| formula | space group | system | functional | volume [Å³ per atom] | experimental value |
|---|---|---|---|---|---|
| Ag4S3O3 | P1 | at 2.5 GPa | DFT-r2SCAN | 16 | - |
| rock-salt InAs | - | ε_biax = -2% in the (001) plane | r2SCAN+SOC | 22 | unstrained InAs (F-43m): volume 27.79 Å³/atom (diffraction) |
| GaB3As3Sb | P3m1, #156 | - | SCAN | 17 | - |
| Lu4N2S2Se | C2/m | - | DFT-HSE06 | 21 | - |